Simulation summary

Formula	Symmetry	System	Method	Remark	Result	measured
LuCoIrGe2	I-4m2	biaxially strained by -0.75% in the (001) plane	PET-OMat-S (machine-learned potential)	-	mean atomic volume 16.4 A^3/atom	-
Ta4Se3S5	P3m1	-	HSE06+D3(BJ)	-	lowest Γ-point phonon frequency excluding acoustic modes (imaginary reported as negative) 103.7 1/cm	-
Rb2NbF4	I4/mmm	-	DFT-HSE06	doubtful: it relaxed to a cell whose proportions differ from the given one's by over 8%	N(E) within ~0.2 eV of E_F 0.674 states/eV per atom	-
BaMgAg	P-6m2	-	DFT (LDA)	-	mean atomic volume 29.8 A^3/atom	-
In3Ga2AsSb4	R3m	-	DFT-r2SCAN	without LO-TO splitting	highest Γ-point phonon frequency 240 1/cm	-
BaAl2ZrO6	P-3m1	on the lattice of PbAl2ZrO6	DFT-HSE06	-	calculated bandgap energy 3.51 eV	-
SrMg2F6	P-31m	-	vdW-DF3-opt2	-	bulk modulus B_0 70 GPa	-
Li2NaTaS4	P-42m	biaxially strained by +3% in the (001) plane	MACE-MPA-0 (machine-learned potential)	-	mean atomic volume 34.1 A^3/atom	-
SrMg2PAs	P3m1	-	DD-r2SCANH	-	calculated bandgap energy 2.27 eV	-
hcp calcium metal	P63/mmc	-	DFT-PBEsol	-	a-axis length 3.848 Å; unit-cell edge length c 6.359 Å; density 1.632 g/cc; average nearest-neighbor distance ⟨d_NN⟩ 3.848 Å; mean interatomic distance between calcium and its 12 nearest neighbouring atoms 3.863 Å	a = 3.98, c = 6.52 Å (hcp, above 450 C); Ca (fcc, Fm-3m): density = 1.54 g/cm³ (293 K, macroscopic)
MoRh2Zn	I4/mmm	cell parameters taken from TaRh2Zn	DFT (LDA)	-	calculated bandgap energy 0.00 eV	-
SrSnP2O8	P-3	-	HISS+SOC	-	lowest Γ-point phonon frequency excluding acoustic modes (imaginary reported as negative) 46.69 1/cm	-
Ga2TeS	P63mc	biaxially strained by +2.4% in the (0001) plane, cell otherwise fixed	v2-sregTM	-	calculated smallest valence-to-conduction band gap at the same k-point 1.067 eV	-
PbPtO4	Cmmm	on the lattice of SnPtO4	DFT-HSE06	doubtful	calculated smallest valence-to-conduction band gap at the same k-point 0.523 eV	-
HfZr2Co3Zn3In3	Imm2	-	PET-OMat-S (machine-learned potential)	-	enthalpy of formation -0.19 eV/atom	-
BaTa2As2O11	R-3m	-	r2SCAN+D3(BJ)	-	calculated bandgap energy 3.34 eV	-
BaAl2	Fd-3m	-	DFT-PBEsol	-	N(E) within ~0.2 eV of E_F 0.564 states/eV per atom; direction-averaged Drude plasma frequency 4.853 eV; ρ × λ (directional average) 14.34 10⁻¹⁶ Ω m²	-
HfNbC2	P4/mmm	-	DFT (LDA)	-	mean atomic volume 11.3 A^3/atom	-
LiAg3ZrSe4	P-43m	-	DFT-HSE06	-	mean atomic volume 26.8 A^3/atom	-
pyrite-type SiN2	-	+1.5% uniaxial deformation along [110]	MACE-MPA-0+D3(BJ) (machine-learned potential)	-	mean atomic volume 7.3 A^3/atom	-
MgCdPbZnSe4	I-4	+2% uniaxial strain along [110]	DFT-r2SCAN	-	unit-cell edge length c 11.63 Å; density 5.237 g/cc; average nearest-neighbor distance ⟨d_NN⟩ 2.560 Å; shortest Se–X distance (X in the first shell) 2.457 Å; longest Se bond length in the first coordination shell 2.957 Å; average transverse strain -1.009 %	-
SrGa4S7	C2/c	-	SevenNet-l3i5 (machine-learned potential)	-	enthalpy of formation -0.93 eV/atom	-
Li2LaAlO4	I-42m	biaxially strained by +1.6% in the (110) plane	DFT-r2SCAN	-	calculated smallest valence-to-conduction band gap at the same k-point 5.367 eV	-
Ga2TeS2	I41md	-	DFT-PBEsol	-	enthalpy of formation -0.57 eV/atom	-
Hf2H4SeS3	Cm	-	evGW0@r2SCAN	-	calculated bandgap energy 2.36 eV	-
TiNb2Si6	C222	-	DFT-PBEsol	-	room-temperature resistivity 14.9 μΩ-cm	-
Mg3Zn3GeS8	C2/m	-	AM05	doubtful: the gap is so narrow that the bands may be crossed or inverted	calculated bandgap energy 0.13 eV	-
Au5Cu	P-3m1	-	DFT-PBEsol	-	room-temperature resistivity 2.9 μΩ-cm	-
InSnTe	R-3m	-	r2SCAN0+SOC	-	calculated smallest valence-to-conduction band gap at the same k-point 0.860 eV	-
TiNbRu6	P4/mmm	-	DFT-HSE06	-	mean atomic volume 14.0 A^3/atom	-
NaLiTa2S4	P-3m1	biaxially strained by -1% in the (0001) plane	PET-OMAD-S (machine-learned potential)	-	lowest Γ-point phonon frequency excluding acoustic modes (imaginary reported as negative) 43.47 1/cm	-
α-PbO2-type germanium oxide	-	-	r2SCAN+D3(BJ)	-	mean atomic volume 9.1 A^3/atom	GeO2 (P42/mnm): volume = 9.21 Å³/atom (diffraction)